Simulation summary

With optB88-vdW, we obtain for tantalum monoboride in No. 63 (under uniaxial strain of +1.5% in the [001] direction, other dimensions fixed) a D(E) averaged from about 0.2 eV below to about 0.2 eV above E_F of 0.215 states/eV per atom, a mean Fermi velocity ⟨v_F⟩ of 6.244 10⁵ m/s, an E_strained − E_unstrained of 4.053 meV per atom and a tension-positive uniaxial stress of 7.651 GPa.
With PET-OMat-S (machine-learned potential), we obtain for Cu2Au2Ag in No. 15 ((001)-plane biaxial strain: +0.75%) (remark: without LO-TO splitting) an ω_max(Γ) of 196 1/cm.
Calculations on CsBe4P3 in P4/mmm (at 16 GPa) with r²SCAN yield a computed lowest direct band-gap energy E_dir of 0.835 eV.
With r²SCAN, we obtain for AgCu5 in No. 123 a formation energy of 0.1 eV per atom.
With PBEsol+SOC, we obtain for hcp Rh in P63/mmc (at 8 GPa) a D(E) averaged from about 0.2 eV below to about 0.2 eV above E_F of 1.589 states/eV per atom.
With PBEsol, we obtain for Al2CS in No. 115 a formation energy of -0.5 eV per atom.
With evGW0@r2SCAN, we obtain for YPdAs in No. 216 a computed band gap of 0.7 eV.
With PBEsol+D3(BJ), we obtain for skippenite (Bi2Se2Te) in R-3m a computed band gap of 0.6 eV. As measured, Bi2Se2Te (alloy, R-3m) has a band gap of 0.25 eV (ARPES at 10-80 K).
Calculations on BaZn3Al in No. 107 with r²SCAN yield a formation energy of -0.2 eV per atom.
With DD-PBE0+SOC, we obtain for CaIn2O4 in Cmcm (on the lattice of CaSc2O4) a computed lowest direct band-gap energy E_dir of 4.480 eV. In the lab, unstrained CaIn2O4 (Pnma) shows a band gap of 3.2 eV (powder, approximate, RuO2-loaded photocatalyst).
With HSE06, we obtain for dititanium carbide in No. 164 a D(E) averaged from about 0.4 eV below to about 0.4 eV above E_F of 0.514 states/eV per atom.
With rSCAN, we obtain for wurtzite beryllium telluride a formation energy of -0.5 eV per atom.
Calculations on CoRuF6 in No. 148 (P = 3 GPa) with PBEsol (remark: without LO-TO splitting) yield an ω_max(Γ) of 560 1/cm.
Calculations on CaSnSe2 in No. 166 with PBEsol (remark: doubtful) yield a low-frequency dielectric constant of 34.
Calculations on CaBeSi in No. 216 with PBEsol yield a computed lowest direct band-gap energy E_dir of 1.247 eV.
With r²SCAN, we obtain for Eu3InO in No. 221 a formation energy of -1.6 eV per atom.
With r²SCAN, we obtain for MgCdHg2S4 in Pm an average electron effective mass of 0.14 m_e.
With PBEsol, we obtain for Al5AsSb4 in No. 119 a speed of sound (shear waves, polycrystal) of 2.706 km/s and an elastic Debye temperature θ_D of 295.9 K.
With PET-OMAD-S (machine-learned potential), we obtain for InGa3As2Sb2 in No. 6 an elastic Debye temperature θ_D of 245.4 K.
Calculations on SrCa2N2 in No. 164 with AM05 yield a direction-averaged hole mass m_h (harmonic mean) of 1.437 m_e.
With PET-MAD-S 1.6 (machine-learned potential), we obtain for HfWGa in No. 74 an atomic volume of 17 Å³/atom.
Calculations on Li2MgTiSe4 in No. 10 with r²SCAN yield a mean distance between the titanium site and the 6 closest atoms of 2.593 Å.
With LDA, we obtain for diarsenic triselenide in No. 164 an atomic volume of 22 Å³/atom. When As2Se3 (P21/c) is measured, the volume is 25.62 Å³/atom (diffraction).
Calculations on Lu2YAlO6 in No. 148 with HSE06+BSE yield a RI at 589 nm (incl. excitons) of 2.071.